Compound; Space group; System; Functional; Result; experiment
WGeC2; P3m1; -; DFT-LDA; "density of states within about 0.2 eV of the Fermi level 0.223 states/eV per atom; mean Fermi velocity 5.291 10⁵ m/s"; -
Mo2WRu; Fm-3m; fixed TaWMo2 cell; GGA-PBEsol; "density of states within about 0.2 eV of the Fermi level 1.349 states/eV per atom; mean Fermi velocity 3.697 10⁵ m/s; Drude plasma energy (mean over directions) 6.884 eV; resistivity times mean free path, ρλ (mean over directions) 5.252 10⁻¹⁶ Ω m²"; -
Al2RhTi; P4/mmm; fixed TiAgAl2 cell; r²SCAN; "density of states within about 0.2 eV of the Fermi level 0.795 states/eV per atom; mean Fermi velocity 3.470 10⁵ m/s; Drude plasma energy (mean over directions) 4.412 eV; Drude plasma energy (in the basal plane) 4.770 eV; Drude plasma energy (along c) 3.589 eV; resistivity times mean free path, ρλ (mean over directions) 11.08 10⁻¹⁶ Ω m²"; -
RbO2; I4/mmm; -; r²SCAN; "density of states within about 0.2 eV of the Fermi level 1.909 states/eV per atom; mean Fermi velocity 1.018 10⁵ m/s"; -
HfWCN; P3m1; -; GGA-PBE; "density of states within about 0.2 eV of the Fermi level 0.386 states/eV per atom; mean Fermi velocity 3.523 10⁵ m/s"; -
W5Ti3; R32; -; r²SCAN; "density of states within about 0.2 eV of the Fermi level 1.002 states/eV per atom; shear modulus (Hill average) 44.80 GPa; Young's modulus (Hill average) 126.2 GPa; elastic constant C11 284.6 GPa; elastic constant C12 202.5 GPa; elastic constant C13 203.5 GPa"; -
CuRh; P3m1; -; GGA-PBE; "density of states within about 0.2 eV of the Fermi level 1.047 states/eV per atom; mean Fermi velocity 3.405 10⁵ m/s; Drude plasma energy (mean over directions) 5.790 eV; Drude plasma energy (in the basal plane) 6.123 eV; Drude plasma energy (along c) 5.060 eV; resistivity times mean free path, ρλ (mean over directions) 7.197 10⁻¹⁶ Ω m²"; -
CaCu5-type LaCu5; P6/mmm; -; LDA+SOC; density of states within about 0.2 eV of the Fermi level 0.659 states/eV per atom; -
PdHf2; I4/mmm; (001) plane strained biaxially by -1%; GGA-PBE; "density of states within about 0.2 eV of the Fermi level 0.660 states/eV per atom; mean Fermi velocity 4.432 10⁵ m/s; energy relative to the unstrained cell 2.382 meV/atom; mean in-plane stress, positive in tension -1.499 GPa"; -
face-centered cubic Pd; -; -; r²SCAN; "density of states within about 0.2 eV of the Fermi level 2.061 states/eV per atom; mean Fermi velocity 2.886 10⁵ m/s; Drude plasma energy (mean over directions) 7.283 eV; resistivity times mean free path, ρλ (mean over directions) 4.493 10⁻¹⁶ Ω m²"; plasma energy 6.5 eV (crystalline, Drude range up to 0.16 eV, damping 0.16 eV, optical)
AlTi; P-3m1; -; GGA-PBE; "density of states within about 0.2 eV of the Fermi level 0.773 states/eV per atom; mean Fermi velocity 3.646 10⁵ m/s"; -
TiNaSe2; R-3m; -; DFT-LDA; "density of states within about 0.2 eV of the Fermi level 0.687 states/eV per atom; mean Fermi velocity 2.833 10⁵ m/s; largest spin moment on one atom 0.000 μB"; -
NiCuRu; P3m1; -; GGA-PBEsol; "density of states within about 0.2 eV of the Fermi level 1.139 states/eV per atom; mean Fermi velocity 3.079 10⁵ m/s; shear modulus (Hill average) 104.2 GPa; Young's modulus (Hill average) 272.3 GPa; elastic constant C11 418.3 GPa; elastic constant C12 173.0 GPa"; -
TaSi3C4; P3m1; -; GGA-PBE; density of states within about 0.2 eV of the Fermi level 0.297 states/eV per atom; -
delta′-NbN; P63/mmc; at p = 4 GPa; r²SCAN; "density of states within about 0.2 eV of the Fermi level 0.171 states/eV per atom; mean Fermi velocity 4.662 10⁵ m/s; Drude plasma energy (mean over directions) 3.143 eV; Drude plasma energy (in the basal plane) 2.947 eV; Drude plasma energy (along c) 3.502 eV; resistivity times mean free path, ρλ (mean over directions) 24.78 10⁻¹⁶ Ω m²"; NbN (Fm-3m): plasma energy 7.17 eV (film, 295 K, Drude-Lorentz fit to published optical spectra), plasma energy 8.89 eV (film, Drude-Lorentz fit to a published dielectric function), plasma energy 10.6 eV (film, ellipsometry)
PtMg; P-6m2; fixed LiPt cell; GGA-PBEsol; "density of states within about 0.2 eV of the Fermi level 0.449 states/eV per atom; mean Fermi velocity 8.186 10⁵ m/s"; -